| Compound | Symmetry | Case | Method | Remark | Result | measured |
|---|---|---|---|---|---|---|
| cubic NbV<sub>2</sub> | Fd-3m | - | HSE | without LO-TO splitting | top optical phonon 308 cm⁻¹ | - |
| trigonal Ti<sub>2</sub>V<sub>4</sub>CN<sub>5</sub> | P3m1 | - | HSE | - | calculated band gap 0.00 eV | - |
| tetragonal Sn<sub>2</sub>HfO<sub>4</sub> | P4<sub>2</sub>/mbc | - | r2SCANh | - | calculated band gap 2.75 eV | - |
| triclinic MnPtO<sub>4</sub> | P-1 | - | r2SCANh | - | calculated band gap 1.91 eV | - |
| TiNi6In | P4/mmm | - | r²SCAN | - | volume 12.0 Å³ per atom | - |
| monoclinic BaSrCdTeO<sub>6</sub> | Cm | on the lattice of BaSrZnTeO6 | HSE | - | calculated band gap 3.89 eV | - |
| tetragonal InAl<sub>4</sub>As<sub>4</sub>Sb | I-4m2 | - | PET-MAD-S 1.6 (machine-learned potential) | without LO-TO splitting | top optical phonon 376 cm⁻¹ | - |
| rhombohedral Pd<sub>2</sub>CuSn<sub>4</sub> | R-3m | +3.6% shear strain between [0001] and [1-100] | r²SCAN | - | density of states within about 0.2 eV of the Fermi level 0.352 states/eV per atom; energy relative to the unstrained cell 3.129 meV/atom; shear stress 1.359 GPa | - |
| monoclinic In<sub>6</sub>GaAs<sub>3</sub>Sb<sub>4</sub> | Cm | at 1 GPa | r²SCAN | without LO-TO splitting | top optical phonon 235 cm⁻¹ | - |
| rock-salt InAs | Fm-3m | - | PET-OMAD-S (machine-learned potential) | - | volume 22.6 Å³ per atom | InAs (F-43m): volume 27.79 Å³/atom (diffraction) |
| SrIn2PbCl6 | R3 | - | r²SCAN | - | volume 33.7 Å³ per atom | - |
| tetragonal PdAu<sub>2</sub>Zn | I-4m2 | on the lattice of NiAu2Zn | DFT-LDA | - | density of states within about 0.2 eV of the Fermi level 0.246 states/eV per atom; mean Fermi velocity 10.80 10⁵ m/s | - |